Simulation summary

Task: estimate the PBE result for Cs2Ba3(P2O7)2 in #19.
Answer: volume 18 Å³ per atom
When it is measured, the volume is 17.60 Å³/atom (296 K, diffraction).

Q: What does rev-vdW-DF2 give for inverse spinel MgFe2O4 in #74?
A: The net moment is 0.0 μB per atom.
In experiments on MgFe2O4 (spinel, Fd-3m), the saturation moment per atom is 0.157 μB.

Task: estimate the HSE06 result for lacunar spinel AlV4S8 in #216.
Answer: spin moment of V 1.67 μB

Task: estimate the PBE result for KAg2SbS4 in I-42m.
Answer: lattice constant a 6.789 Å and lattice constant c 9.237 Å
When it is measured, a = 6.886, c = 8.438 Å (diffraction).

Q: What does BLYP give for zircon-type GdVO4?
A: The spin moment of Gd is 6.83 μB.

Task: estimate the r²SCAN result for TaFe2 in #194.
Answer: volume 13 Å³ per atom

Q: What does DD-r2SCANH with spin-orbit coupling give for B1 NaBr (geometry optimized at the r²SCAN+rVV10 level)?
A: The computed band gap is 7.2 eV.
In the lab, NaBr (Fm-3m) shows a band gap of 7.5 eV (NaCl structure).

Q: What does r²SCAN give for BaSO4 in Pnma?
A: The energy of formation is -2.4 eV per atom.
Measurements on it find a formation enthalpy of -1473.2 kJ/mol, or -2.5448 eV/atom (barite, 298 K).

Task: estimate the BLYP result for cubic BaZrO3 in Pm-3m (remark: without LO-TO splitting).
Answer: top optical phonon 456 cm⁻¹
Experiment gives it a highest zone-centre phonon of 516 cm⁻¹ (cubic perovskite, single crystal, infrared reflectivity with Kramers-Kronig analysis).

Q: What does OFR2 give for HfAu in P4/nmm?
A: The energy of formation is -0.6 eV per atom.

Task: estimate the HSE06 result for Tl2TeI6 in P21/c.
Answer: volume 44 Å³ per atom
Experiment gives it a volume of 40.12 Å³/atom (diffraction).

Q: What does optB86b-vdW give for hexagonal Sc3In?
A: The longitudinal speed of sound is 5.14 km/s, the transverse speed of sound is 2.98 km/s and the Debye temperature is 348 K.
Experiment gives it a Debye temperature of 343 K (from elastic constants, sound velocity).